DFT results

crystal, space group, case, theory, remark, result, expt.
VAgCs₂S₄, Fddd, -, a fit to the RPA's screening (on r2SCAN's bands), -, screening parameter μ 1.19 Å⁻¹, -
Nb₇LaO₁₂, P2₁/c, Liᵢ, a hydrogen-like model (on r2SCAN's band mass), a hydrogen-like estimate, donor level below the CBM 0.04 eV; energy separation between the deepest defect level and the nearest band edge 0.04 eV, -
Mn₇Sb₁₀O₁₈Cl₈, P1̄, -, r2SCAN+U+rVV10, -, largest atom-resolved magnetic moment 4.22 μB; net magnetization 0.00 T; energy of the lowest non-ferromagnetic order relative to the ferromagnetic state -5 meV per magnetic atom, -
Ir₃Ge₇, Im3̄m, -, DFT-r2SCAN, -, incompressibility 163 GPa, -
Cu2ZnIn2S5, I-42d, -, r2SCAN+rVV10, -, heat of formation -0.70 eV per atom, -
K₂GeAs₂, Ibam, -, G0W0 with spin-orbit coupling, -, calculated VBM–CBM gap 1.97 eV, -
half-Heusler SnGaLi, F4̄3m, (310) slab, DFT-r2SCAN, -, electron work function 3.84 eV, -
WC-type MoP, -, (112̄2) slab, DFT-r2SCAN, -, electron work function 4.54 eV, -
Zn₆Ca₂Si₃, P6̄2m, -, DFT-r2SCAN, -, G-modulus 49 GPa; elastic modulus (E) 120 GPa, -
HfDy₂O₅, C2/c, -, DFT-HSE06, 4f levels left out, calculated VBM–CBM gap 4.96 eV, -
ZnMnCr4S8, F-43m, -, DFT-HSE06, -, calculated VBM–CBM gap 1.85 eV, -
Sr₃BaO₄, Pm3̄m, -, DFT-r2SCAN, -, average volume per atom 18.3 Å³ per atom, -
ZnAlON, Pmc21, -, DFT-HSE06, -, average volume per atom 11.1 Å³ per atom, -
RhI3, C2/m, -, DD-RSH-CAM with spin-orbit coupling, -, calculated DD-RSH-CAM E_g(min. direct) − E_g(fundamental) 0.07 eV, -
stibnite-type BiSbSe₃, -, V_Se (q = 0), r2SCAN+D4, -, M_tot(with vacancy) − M_tot(pristine) 0.00 μB, -
NiAs-type BiPt, P6₃/mmc, -, DFT-r2SCAN, -, average volume per atom 23.0 Å³ per atom, volume 22.13 Å³/atom (diffraction)